DFT results

| compound | symmetry | case | method | result | experiment |
|---|---|---|---|---|---|
| MgNiGe2O6 | R3 | - | r2SCAN+U | magnetic moment 0.00 μB per atom | - |
| Tb3GaO6 | Cmc21 | - | DFT-r2SCAN | average volume per atom 13.4 Å^3/atom | volume 13.64 Å³/atom (diffraction) |
| Ba₈La₁₅GaO₃₂ | R3̄m, #166 | without spin polarization | DFT-HSE06 | volumetric mass density 5.61 g/cm^3 | - |
| 2H-LiNbSe₂ | - | - | DFT-HSE06 | formation energy per atom -1.25 eV/atom | - |
| Ti5Sb3 | P63/mcm | (11-22) surface | DFT-r2SCAN | work function 3.90 eV | - |
| TiGaSi | Cmcm, #63 | - | DFT-r2SCAN | volumetric mass density 5.40 g/cm^3; energy relative to competing phases 26 meV atom⁻¹; cohesion energy 4.57 eV/atom; DOS at E_F 0.50 per eV per atom | - |
| La₃MgBi₅ | P6₃/mcm, #193 | - | r2SCAN+rVV10 | shear elastic modulus 17 GPa; Young's modulus E 46 GPa | - |
| Ba2Sc2O5 | Pbam | interstitial O | DFT-r2SCAN | excess volume of the cell with one added O atom over the pristine cell 7.2 Å³; net cell magnetic moment change ΔM for one added O atom 2 μB | - |